{"compound": "InGaAlAs3", "space_group": "No. 186", "method": "r2SCAN", "density [g/cm³]": 4.898, "mean distance to the nearest neighbour [Å]": 2.487, "lattice constant a [Å]": 4.100, "lattice constant c [Å]": 20.32, "mean distance from the As site to its 4 nearest neighbours [Å]": 2.522}
{"compound": "CsCdI3 (cesium cadmium triiodide)", "space_group": "No. 221", "method": "r2SCAN", "density [g/cm³]": 4.848, "mean distance to the nearest neighbour [Å]": 3.241, "lattice constant a [Å]": 5.985, "mean distance from the I site to its 2 nearest neighbours [Å]": 2.993}
{"compound": "Hf2N2S", "space_group": "P63/mmc", "method": "PBEsol", "density [g/cm³]": 9.944, "mean distance to the nearest neighbour [Å]": 2.238, "lattice constant a [Å]": 3.564, "lattice constant c [Å]": 12.66, "mean distance from the Hf site to its 4 nearest neighbours [Å]": 2.119}
{"compound": "Pb2TiZrO6", "space_group": "No. 123", "method": "r2SCAN", "density [g/cm³]": 8.067, "mean distance to the nearest neighbour [Å]": 2.149, "lattice constant a [Å]": 4.072, "lattice constant c [Å]": 8.061, "mean distance from the Zr site to its 6 nearest neighbours [Å]": 2.064}
{"compound": "Sn2As2O7", "space_group": "No. 14", "method": "PBEsol", "density [g/cm³]": 4.511, "mean distance to the nearest neighbour [Å]": 1.774, "lattice constant a [Å]": 5.364, "lattice constant b [Å]": 10.10, "lattice constant c [Å]": 7.454, "β of the conventional cell [°]": 114.5}
{"compound": "WGePt", "space_group": "No. 38", "method": "PBE", "density [g/cm³]": 15.51}
{"compound": "Na3AsSe3", "space_group": "No. 161", "method": "r2SCAN", "density [g/cm³]": 3.610, "mean distance to the nearest neighbour [Å]": 2.630, "lattice constant a [Å]": 11.88, "lattice constant c [Å]": 8.595, "mean distance from the Na site to its 3 nearest neighbours [Å]": 2.954}
{"compound": "GeHf3O8", "space_group": "No. 149", "method": "r2SCAN", "density [g/cm³]": 3.820, "mean distance to the nearest neighbour [Å]": 1.852, "lattice constant a [Å]": 6.043, "lattice constant c [Å]": 20.24, "mean distance from the Hf site to its 4 nearest neighbours [Å]": 1.936}
{"compound": "AgLi", "space_group": "P4/mmm", "method": "LDA", "density [g/cm³]": 6.726, "mean distance to the nearest neighbour [Å]": 2.641, "lattice constant a [Å]": 3.080, "lattice constant c [Å]": 2.987, "mean distance from the Li site to its 12 nearest neighbours [Å]": 2.772, "experiment": "AgLi (CsCl type, Pm-3m): density 5.99 g/cm³"}
{"compound": "ordered ZrSe0.5Te1.5", "space_group": "No. 156", "method": "PBE+D3(BJ)", "density [g/cm³]": 6.342, "mean distance to the nearest neighbour [Å]": 2.835, "lattice constant a [Å]": 3.813, "lattice constant c [Å]": 13.39, "mean distance from the Zr site to its 6 nearest neighbours [Å]": 2.855}
{"compound": "TlCaLaMoO6", "space_group": "No. 216", "method": "PBE", "density [g/cm³]": 6.604, "mean distance to the nearest neighbour [Å]": 2.159, "lattice constant a [Å]": 8.333, "mean distance from the Ca site to its 6 nearest neighbours [Å]": 2.247}
{"compound": "CaSi2", "space_group": "Fm-3m", "method": "r2SCAN", "density [g/cm³]": 2.200, "mean distance to the nearest neighbour [Å]": 2.868, "lattice constant a [Å]": 6.623, "shortest distance from Ca to another atom [Å]": 2.868, "experiment": "CaSi2 (R-3m): density 2.5 g/cm³ (298 K)"}
{"compound": "L10 MnIr", "method": "PBE", "density [g/cm³]": 15.48, "mean distance to the nearest neighbour [Å]": 2.632, "lattice constant a [Å]": 2.710, "lattice constant c [Å]": 3.608, "mean distance from the Ir site to its 12 nearest neighbours [Å]": 2.658, "experiment": "a = 2.726, c = 3.643 Å (diffraction)"}
{"compound": "LaYAl2Se6", "space_group": "R32", "method": "PBEsol", "density [g/cm³]": 5.503, "mean distance to the nearest neighbour [Å]": 2.588, "lattice constant a [Å]": 7.080, "lattice constant c [Å]": 15.76, "mean distance from the Se site to its 2 nearest neighbours [Å]": 2.524}
{"compound": "Au3NiSn4", "space_group": "No. 10", "method": "PBE", "density [g/cm³]": 10.57, "mean distance to the nearest neighbour [Å]": 2.719, "lattice constant a [Å]": 5.557, "lattice constant b [Å]": 4.262, "lattice constant c [Å]": 7.463, "β of the conventional cell [°]": 91.70}
{"compound": "CsCl-type YCu", "method": "r2SCAN", "density [g/cm³]": 6.097, "mean distance to the nearest neighbour [Å]": 2.999, "lattice constant a [Å]": 3.463, "mean distance from the Y site to its 8 nearest neighbours [Å]": 2.999, "experiment": "a = 3.477 Å (300 K)"}